First-principles data

## Ba3Cu2RaSi2 (space group Pmmn), no spin
r2SCAN meta-GGA results
atomic volume: 31 A^3/atom

## Si: the Si(001) surface with 6 F added, structure 00ea5f
PBEsol results
energy relative to the initial configuration: -0.33 eV

## cubic Laves phase Ir2Sc
DFT (PBE) results
formation enthalpy: -0.7 eV per atom
experiment: formation enthalpy = -199 kJ/mol (by direct synthesis calorimetry)

## cubic Laves phase LaPt2(111) surface
RPBE results
remark: on (111), nearest to La and Pt
RPBE energy of CH4 fragments coadsorbed on neighboring sites: 0.06 eV